crystal, symmetry, case, functional, result, expt.
KZn2ScS4, P-3m1, temperature: 300, DFT-r2SCAN, "τ_4ph⁻¹/τ_tot⁻¹ for heat-carrying modes (r2SCAN-BTE, T = 300 K) 7 %; phonon mean free path at 50% cumulative lattice thermal conductivity at 300 K (BTE, r2SCAN) 30.4 nm", -
YNi2, I4/mmm, -, DFT-PBE, volume 16.9 Å^3/atom, YNi2 (Fd-3m): volume = 15.04 Å³/atom (diffraction)
SrCa3Pt, Cmmm, -, DFT-r2SCAN, imaginary part of the interband dielectric function averaged over 800–2500 nm 32.5; spectrally averaged (700–1350 nm) volume-normalised absorption of a small nanosphere in water 7.0 μm² per μm³; spectrally averaged (400–700 nm) volume-normalised absorption of a small nanosphere in water 50.6 μm² per μm³, -
ZrOsP, P-62m, -, "PBEsol, Reuss's bound at 300 K", PBEsol-calculated K_Reuss at 300 K 239 GPa, -
Lu3IrSiTe2, R3m, -, "r²SCAN, from the Fermi surface", ⟨ω_p⟩ 2.84 eV, -
NaBaCuO3, P2/m, -, DFT-HSE06, calculated bandgap 2.51 eV, -
InTiTaO6, Pna21, -, DFT-r2SCAN, net spin moment 0.00 μ_B/atom, -
AgI, R3m, -, r²SCAN+D4, heat of formation -0.25 eV atom⁻¹, AgI (phase not stated): formation enthalpy = -62.38 kJ/mol (298 K)